First-principles data

A sheet of TaWS4 (+3% biaxial strain in its plane) was studied in PBE, where its DOS within ~0.2 eV of E_F equals 0.376 states/eV per atom, its strain energy E_s equals 26.65 meV/atom and its average in-plane stress (tensile positive) equals 4.406 N/m.
Within PBE, NbV2In (Ama2) (+1.5% isotropic strain within the (001) plane) is found to have a longest Nb bond length in the first coordination shell of 3.136 Å and an ε_zz (z normal to the (001) plane) of -1.855 %.
Within PBE, ZnHfO3 (R3c) is found to have a stiffness matrix element C13 of 106.2 GPa, a stiffness matrix element C33 of 243.0 GPa, a stiffness matrix element C44 of 80.32 GPa, a Poisson's ratio ν_H in the Hill approximation of 0.290, a longitudinal acoustic velocity (polycrystalline average) of 5.787 km s⁻¹ and a transverse elastic wave velocity in the polycrystal of 3.145 km s⁻¹.
Within LDA, Mn3AuZn2 (P-3m1) is found to have a DOS within ~0.2 eV of E_F of 0.952 states/eV per atom, a spin polarization near the Fermi level of -48.05 % and a maximum local spin moment of 3.197 μB.
Ca8MnSi2O14 (C2) was studied in PBE+U, where its formation energy per atom equals -3.23 eV atom⁻¹.
Within PBE+D3(BJ), MgSn3O4 (Cm) is found to have a directional harmonic mean hole mass ⟨1/m_h*⟩⁻¹ of 1.625 mₑ, a G_H of 17.61 GPa, a modulus of elasticity (Hill average) of 45.43 GPa and a Poisson's ratio ν_H in the Hill approximation of 0.290.
In2GaSb3 (P3m1) was studied in LDA, where its B_0 equals 49 GPa.
Fe2BSb (P21) (+1.5% isotropic strain within the (001) plane) was studied in PBE, where its longest Fe bond length in the first coordination shell equals 2.204 Å and its ε_zz (z normal to the (001) plane) equals -1.549 %.
Within PET-OMat-S (machine-learned potential), Fe2PtPd (I4/mmm) is found to have a G_H of 126.3 GPa, a modulus of elasticity (Hill average) of 228.5 GPa, a stiffness matrix element C11 of 176.3 GPa, a stiffness matrix element C12 of 17.78 GPa, a stiffness matrix element C13 of 7.76 GPa and a stiffness matrix element C33 of 158.2 GPa.
Within PBE, In8N7Sb (Cm) (remark: doubtful: the k-mesh, or the interpolation on it, may be too coarse) is found to have an average distance from the Sb site to its 4 nearest neighbors of 2.708 Å.
GdMnP (P-62m) was studied in PBE+U, where its maximum local spin moment equals 7.010 μB.
Mo4S5Se3 (Pm) was studied in PBE+D3(BJ), where its cell parameter a equals 5.529 Å, its b lattice parameter equals 3.196 Å, its lattice parameter c equals 12.36 Å, its theoretical density equals 5.938 g cm⁻³, its average distance from each atom to its closest neighbor equals 2.428 Å and its conventional-cell β equals 90.48 °.
Within LDA+U, NiPtF6 (R-3) (+1.5% isotropic strain within the (0001) plane) is found to have a maximum local spin moment of 1.713 μB.
orthorhombic FeTe2 was studied in SevenNet-l3i5 (machine-learned potential), where its V/N equals 21.3 A^3/atom. Experiment gives it a volume of 21.44 Å³/atom (diffraction).
Fe2Co3Pt (Cmmm) (-3% isotropic strain within the (001) plane) was studied in PET-OMat-S (machine-learned potential), where its V/N equals 12.2 A^3/atom.
rutile GeO2 (P42/mnm) (-3% isotropic strain within the (001) plane) was studied in GW (G₀W₀@PBE), where its calculated E_g (direct) equals 3.472 eV. Measurements on unstrained GeO2 (rutile, P42/mnm) find a band gap of 4.6 eV (single crystal, spectroscopic ellipsometry).
Within PET-OMat-S (machine-learned potential), Mn2PBr (Cm) (-1% [100] uniaxial strain) (remark: doubtful: it relaxed to a cell whose proportions differ from the given one's by over 8%) is found to have a V/N of 17.7 A^3/atom.
RhCu2Al3 (Fmm2) was studied in SevenNet-l3i5 (machine-learned potential), where its V/N equals 14.1 A^3/atom.
Sn2GeSi (R3m) was studied in PET-OMat-S (machine-learned potential), where its V/N equals 29.0 A^3/atom.
PdNi3Ge4 (Pm) (-1.6% [100] uniaxial strain) was studied in PBE, where its cell parameter a equals 5.418 Å, its b lattice parameter equals 3.545 Å, its lattice parameter c equals 6.004 Å, its theoretical density equals 8.251 g cm⁻³, its average distance from each atom to its closest neighbor equals 2.392 Å and its min. Ni–1NN distance equals 2.327 Å.
Mg2HgIn2Ga (Pm) was studied in LDA, where its formation energy per atom equals -0.15 eV atom⁻¹.
K2HgTiTe4 (I-42m) (-4.5% biaxial strain in the (001) plane) was studied in PBE (remark: without LO-TO splitting), where its maximum zone-center phonon frequency (no LO-TO splitting) equals 249 cm-1.
Within AM05, Zr2CN (C2/m) (+3.6% biaxial strain in the (001) plane) is found to have a V/N of 13.0 A^3/atom.
Within PBE, a sheet of LaLuGeI2 (+2.4% in-plane biaxial strain) is found to have a calculated E_g (direct) of 0.668 eV.
TaNbN2 (P-6m2) was studied in PET-OMat-S (machine-learned potential), where its formation energy per atom equals -0.93 eV atom⁻¹.
Within PBE, BiPO4 (I41/amd) is found to have a calculated E_g (direct) of 4.486 eV.
Within PET-OMAD-S (machine-learned potential), β-MoSi2 (+1.6% [1-100] uniaxial strain) is found to have a V/N of 13.3 A^3/atom. Experimentally, unstrained MoSi2 (I4/mmm) has a volume of 13.42 Å³/atom (diffraction).
Within HSE06@PBE, CaAl2ZrO6 (R32) is found to have a calculated energy gap of 5.70 eV.
GeSi2O6 (C2) was studied in PBE, where its average distance from the Ge site to its 4 nearest neighbors equals 1.755 Å.
Within PBEsol, AuAg3In2 (P-6m2) (at a pressure of 4 GPa) is found to have a DOS within ~0.2 eV of E_F of 0.219 states/eV per atom.
Ga2AlN3 (P3m1) was studied in PBEsol, where its stiffness matrix element C33 equals 406.9 GPa and its stiffness matrix element C44 equals 94.61 GPa.
B5P3Sb2 (R3m) was studied in LDA, where its V/N equals 13.7 A^3/atom.